Calculated properties

PBEsol gives a (112̄0) slab of WC-type tantalum carbide (7.6 Å thin film) (remark: doubtful) a DOS near E_F (about ±0.2 eV) of 0.366 states/eV per atom.
WC gives a (001) slab of niobium (Nb) (8.2 Å thin film) (remark: doubtful) a DOS near E_F (about ±0.2 eV) of 0.896 states/eV per atom.
r²SCAN predicts that Ga₂NAs (space group P3m1, no. 156) has a DOS near E_F (about ±0.2 eV) of 0.121 states/eV per atom.
PBE predicts that GeSiC (space group P3m1, no. 156) has a DOS near E_F (about ±0.2 eV) of 0.208 states/eV per atom.
PBEsol gives a (112̄0) slab of WSiC₂ (space group R3m, no. 160) (7.7 Å thin film) a DOS near E_F (about ±0.2 eV) of 0.405 states/eV per atom.
PBE predicts that a (010) slab of Pd₅PtGe₃ (space group Amm2, no. 38) (5.8 Å thin film) has a DOS near E_F (about ±0.2 eV) of 0.305 states/eV per atom.
PBE gives a (001) slab of B20 manganese monogermanide (7.1 Å thin film) a DOS near E_F (about ±0.2 eV) of 0.701 states/eV per atom, a spin polarization near the Fermi level of -9.00 % and a highest spin magnetic moment among all atomic sites of 3.092 μB.
r²SCAN predicts that a (100) slab of PtCu₆ (space group C2/m, no. 12) (8.6 Å thin film) has a DOS near E_F (about ±0.2 eV) of 0.342 states/eV per atom.
optB88-vdW gives PtAs2 (space group C2/m) a DOS near E_F (about ±0.2 eV) of 0.347 states/eV per atom.
LDA gives a sheet of SbGaSe2Te (space group Cm) (1 layer) a DOS near E_F (about ±0.2 eV) of 0.115 states/eV per atom.
optB88-vdW predicts that CoPd (space group Pmmm, no. 47) has a DOS near E_F (about ±0.2 eV) of 0.942 states/eV per atom, a spin polarization near the Fermi level of -65.52 % and a highest spin magnetic moment among all atomic sites of 1.815 μB. Experiment gives CoPd (alloy, Fm-3m) an ordered moment of 2 μB (for Co, neutron diffuse scattering).
RPBE+D3 gives InGaNSb (space group P3m1, no. 156) a DOS near E_F (about ±0.2 eV) of 0.203 states/eV per atom.
PBE predicts that a thin film exposing the (0001) face of titanium (Ti) (~9 Å thick, outermost Ti replaced by Nb) has a DOS near E_F (about ±0.2 eV) of 1.894 states/eV per atom.
vdW-DF-cx predicts that orthorhombic NiGe (space group Pnma) has a DOS near E_F (about ±0.2 eV) of 0.315 states/eV per atom.
WC predicts that a (0001) slab of SnGe (space group P6̄m2, no. 187) (film thickness: 7.0 Å, termination: H) has a DOS near E_F (about ±0.2 eV) of 0.022 states/eV per atom.
rVV10 gives a (001) slab of rock-salt hafnium carbide (space group Fm3̄m, no. 225) (9.3 Å thin film) a DOS near E_F (about ±0.2 eV) of 0.149 states/eV per atom.
PBE+D3(BJ) predicts that a (100) slab of Si₂CGe (space group Pmn2₁, no. 31) (4.9 Å thin film) has a DOS near E_F (about ±0.2 eV) of 0.350 states/eV per atom.
WC predicts that a (111) slab of iron (Fe) (space group Fm3̄m, no. 225) (11.8 Å thin film) (remark: doubtful) has a DOS near E_F (about ±0.2 eV) of 1.978 states/eV per atom.
LDA (VWN) predicts that a two-dimensional crystal of vanadium disulfide (VS₂) (space group P3̄m1, no. 164) (2-layer-thick film) has a DOS near E_F (about ±0.2 eV) of 0.688 states/eV per atom.
r²SCAN gives the (100) surface of Pt2GeSi (space group Pmma) (9.8 Å film) a DOS near E_F (about ±0.2 eV) of 0.163 states/eV per atom.
r²SCAN gives a (112̄0) slab of CoNiCu₂Al₆ (space group P3m1, no. 156) (4.0 Å thin film) a DOS near E_F (about ±0.2 eV) of 0.637 states/eV per atom.
PBE predicts that a thin film exposing the (110) face of magnesium oxide (MgO) (~7 Å thick, outermost Mg replaced by Ni) has a DOS near E_F (about ±0.2 eV) of 0.355 states/eV per atom, a spin polarization near the Fermi level of -96.59 % and a highest spin magnetic moment among all atomic sites of 1.496 μB.
rVV10 predicts that a two-dimensional crystal of PdTaNbSe₆ (space group Cm, no. 8) (2-layer-thick film) has a DOS near E_F (about ±0.2 eV) of 0.159 states/eV per atom.
r²SCAN gives a (010) slab of WMo₃ (space group Immm, no. 71) (4.4 Å thin film) a DOS near E_F (about ±0.2 eV) of 0.996 states/eV per atom.